Simulation summary

At the Boltzmann equation in the hybrid HSE06 level, KCuHfSe3 [Cmcm, No. 63] (temperature: 300) shows a mean lattice thermal conductivity in HSE06 at 300 K of 1.6 W/(m K), a lattice thermal conductivity in its worst direction at 300 K by the Boltzmann equation in HSE06 of 0.45 W/(m K), a ratio of the best direction's lattice thermal conductivity to the worst's at 300 K by the Boltzmann equation in HSE06 of 5.22, a mean width of the phonons, as a share of their frequency, at 300 K by the Boltzmann equation in HSE06 of 3.97 % and a share of the lattice thermal conductivity that is tunnelling between modes at 300 K by the Boltzmann equation in HSE06 of 10.23 %.
According to Boltzmann equation in the hybrid HSE06, CuMgInTe3 [I-42d, No. 122] (temperature: 300) has a mean lattice thermal conductivity in HSE06 at 300 K of 5.4 W/(m K), a lattice thermal conductivity in its worst direction at 300 K by the Boltzmann equation in HSE06 of 4.56 W/(m K), a ratio of the best direction's lattice thermal conductivity to the worst's at 300 K by the Boltzmann equation in HSE06 of 1.28, a mean width of the phonons, as a share of their frequency, at 300 K by the Boltzmann equation in HSE06 of 1.38 % and a share of the lattice thermal conductivity that is tunnelling between modes at 300 K by the Boltzmann equation in HSE06 of 5.79 %.
At the Boltzmann equation in the hybrid HSE06 level, Zn5In2S8 [P2, No. 3] (temperature: 300) shows a mean lattice thermal conductivity in HSE06 at 300 K of 9.51 W/(m K), a lattice thermal conductivity in its worst direction at 300 K by the Boltzmann equation in HSE06 of 8.03 W/(m K), a ratio of the best direction's lattice thermal conductivity to the worst's at 300 K by the Boltzmann equation in HSE06 of 1.33, a mean width of the phonons, as a share of their frequency, at 300 K by the Boltzmann equation in HSE06 of 1.58 % and a share of the lattice thermal conductivity that is tunnelling between modes at 300 K by the Boltzmann equation in HSE06 of 1.32 %.
At the Boltzmann equation in the hybrid HSE06 level, zinc-blende GaSb [F-43m] (temperature: 300) shows a mean lattice thermal conductivity in HSE06 at 300 K of 39.5 W/(m K), a lattice thermal conductivity in its worst direction at 300 K by the Boltzmann equation in HSE06 of 39.48 W/(m K), a ratio of the best direction's lattice thermal conductivity to the worst's at 300 K by the Boltzmann equation in HSE06 of 1.00, a mean width of the phonons, as a share of their frequency, at 300 K by the Boltzmann equation in HSE06 of 0.46 % and a share of the lattice thermal conductivity that is tunnelling between modes at 300 K by the Boltzmann equation in HSE06 of 0.39 %. Experimentally, GaSb (F-43m) has a thermal conductivity of 32 W/(m K).
At the Boltzmann equation in the hybrid HSE06+D3 level, Al2CS [P-3m1, No. 164] (temperature: 300) shows a mean lattice thermal conductivity in HSE06 at 300 K of 80.08 W/(m K), a lattice thermal conductivity in its worst direction at 300 K by the Boltzmann equation in HSE06 of 6.10 W/(m K), a ratio of the best direction's lattice thermal conductivity to the worst's at 300 K by the Boltzmann equation in HSE06 of 19.19, a mean width of the phonons, as a share of their frequency, at 300 K by the Boltzmann equation in HSE06 of 0.45 % and a share of the lattice thermal conductivity that is tunnelling between modes at 300 K by the Boltzmann equation in HSE06 of 0.10 %.
According to Boltzmann equation in the hybrid HSE06, ScAsTe [P4/nmm, No. 129] (temperature: 300) (remark: without scattering by electrons; metallic, and in good metals electrons carry most of the heat; the lattice part leaves out scattering by electrons, so may be too high) has a mean lattice thermal conductivity in HSE06 at 300 K of 3.6 W/(m K), a lattice thermal conductivity in its worst direction at 300 K by the Boltzmann equation in HSE06 of 1.53 W/(m K) and a ratio of the best direction's lattice thermal conductivity to the worst's at 300 K by the Boltzmann equation in HSE06 of 3.02.
According to Boltzmann equation in the hybrid HSE06, zinc-blende ZnTe (temperature: 300) has a mean lattice thermal conductivity in HSE06 at 300 K of 17.38 W/(m K), a lattice thermal conductivity in its worst direction at 300 K by the Boltzmann equation in HSE06 of 17.38 W/(m K), a ratio of the best direction's lattice thermal conductivity to the worst's at 300 K by the Boltzmann equation in HSE06 of 1.00, a mean width of the phonons, as a share of their frequency, at 300 K by the Boltzmann equation in HSE06 of 0.99 % and a share of the lattice thermal conductivity that is tunnelling between modes at 300 K by the Boltzmann equation in HSE06 of 0.67 %. Experiment gives ZnTe (F-43m) a thermal conductivity of 0.18 W/(cm K) (300 K, lattice part).
At the Boltzmann equation in the hybrid HSE06 level, MnSb4O12 [P2, No. 3] (temperature: 300) (remark: without scattering by spins) shows a mean lattice thermal conductivity in HSE06 at 300 K of 5.21 W/(m K), a lattice thermal conductivity in its worst direction at 300 K by the Boltzmann equation in HSE06 of 3.59 W/(m K) and a ratio of the best direction's lattice thermal conductivity to the worst's at 300 K by the Boltzmann equation in HSE06 of 1.97.
At the Boltzmann equation in the hybrid HSE06 level, Sc7In3N2 [I4/mmm, No. 139] (temperature: 300) (remark: without scattering by electrons; metallic, and in good metals electrons carry most of the heat; the lattice part leaves out scattering by electrons, so may be too high) shows a mean lattice thermal conductivity in HSE06 at 300 K of 9.2 W/(m K), a lattice thermal conductivity in its worst direction at 300 K by the Boltzmann equation in HSE06 of 2.97 W/(m K) and a ratio of the best direction's lattice thermal conductivity to the worst's at 300 K by the Boltzmann equation in HSE06 of 4.16.
At the Boltzmann equation in the hybrid HSE06 level, zinc-blende CdSe [F-43m, No. 216] (temperature: 300) shows a mean lattice thermal conductivity in HSE06 at 300 K of 10.19 W/(m K), a lattice thermal conductivity in its worst direction at 300 K by the Boltzmann equation in HSE06 of 10.19 W/(m K), a ratio of the best direction's lattice thermal conductivity to the worst's at 300 K by the Boltzmann equation in HSE06 of 1.00, a mean width of the phonons, as a share of their frequency, at 300 K by the Boltzmann equation in HSE06 of 2.90 % and a share of the lattice thermal conductivity that is tunnelling between modes at 300 K by the Boltzmann equation in HSE06 of 1.00 %. When CdSe (P63mc) is measured, the thermal conductivity is 9 W/(m K) (295 K).
According to Boltzmann equation in the hybrid HSE06, Zn3In2Te6 [Cm] (temperature: 300) has a mean lattice thermal conductivity in HSE06 at 300 K of 3.48 W/(m K), a lattice thermal conductivity in its worst direction at 300 K by the Boltzmann equation in HSE06 of 3.12 W/(m K), a ratio of the best direction's lattice thermal conductivity to the worst's at 300 K by the Boltzmann equation in HSE06 of 1.18, a mean width of the phonons, as a share of their frequency, at 300 K by the Boltzmann equation in HSE06 of 1.27 % and a share of the lattice thermal conductivity that is tunnelling between modes at 300 K by the Boltzmann equation in HSE06 of 1.94 %.
At the Boltzmann equation in the hybrid HSE06 level, Sc3BO6 [Pnma, No. 62] (temperature: 300) shows a mean lattice thermal conductivity in HSE06 at 300 K of 8.06 W/(m K), a lattice thermal conductivity in its worst direction at 300 K by the Boltzmann equation in HSE06 of 7.56 W/(m K), a ratio of the best direction's lattice thermal conductivity to the worst's at 300 K by the Boltzmann equation in HSE06 of 1.18, a mean width of the phonons, as a share of their frequency, at 300 K by the Boltzmann equation in HSE06 of 1.35 % and a share of the lattice thermal conductivity that is tunnelling between modes at 300 K by the Boltzmann equation in HSE06 of 8.02 %.
At the Boltzmann equation in the hybrid HSE06 level, ScInS3 [Fddd, No. 70] (temperature: 300) shows a mean lattice thermal conductivity in HSE06 at 300 K of 1.25 W/(m K), a lattice thermal conductivity in its worst direction at 300 K by the Boltzmann equation in HSE06 of 1.01 W/(m K), a ratio of the best direction's lattice thermal conductivity to the worst's at 300 K by the Boltzmann equation in HSE06 of 1.46, a mean width of the phonons, as a share of their frequency, at 300 K by the Boltzmann equation in HSE06 of 5.56 % and a share of the lattice thermal conductivity that is tunnelling between modes at 300 K by the Boltzmann equation in HSE06 of 28.92 %.
At the Boltzmann equation in the hybrid HSE06 level, Cu2Mg(PO4)2 [P-1, No. 2] (temperature: 300) (remark: without scattering by spins) shows a mean lattice thermal conductivity in HSE06 at 300 K of 2.74 W/(m K), a lattice thermal conductivity in its worst direction at 300 K by the Boltzmann equation in HSE06 of 1.73 W/(m K) and a ratio of the best direction's lattice thermal conductivity to the worst's at 300 K by the Boltzmann equation in HSE06 of 2.32.
According to Boltzmann equation in the hybrid HSE06, Ho2SeS2 [Fddd, No. 70] (temperature: 300) has a mean lattice thermal conductivity in HSE06 at 300 K of 3.07 W/(m K), a lattice thermal conductivity in its worst direction at 300 K by the Boltzmann equation in HSE06 of 2.94 W/(m K), a ratio of the best direction's lattice thermal conductivity to the worst's at 300 K by the Boltzmann equation in HSE06 of 1.10, a mean width of the phonons, as a share of their frequency, at 300 K by the Boltzmann equation in HSE06 of 1.49 % and a share of the lattice thermal conductivity that is tunnelling between modes at 300 K by the Boltzmann equation in HSE06 of 5.82 %.
At the Boltzmann equation in the hybrid HSE06 level, Ag2MgSiSe3S [Pc] (temperature: 300) shows a mean lattice thermal conductivity in HSE06 at 300 K of 0.641 W/(m K), a lattice thermal conductivity in its worst direction at 300 K by the Boltzmann equation in HSE06 of 0.58 W/(m K), a ratio of the best direction's lattice thermal conductivity to the worst's at 300 K by the Boltzmann equation in HSE06 of 1.27, a mean width of the phonons, as a share of their frequency, at 300 K by the Boltzmann equation in HSE06 of 5.68 % and a share of the lattice thermal conductivity that is tunnelling between modes at 300 K by the Boltzmann equation in HSE06 of 21.49 %.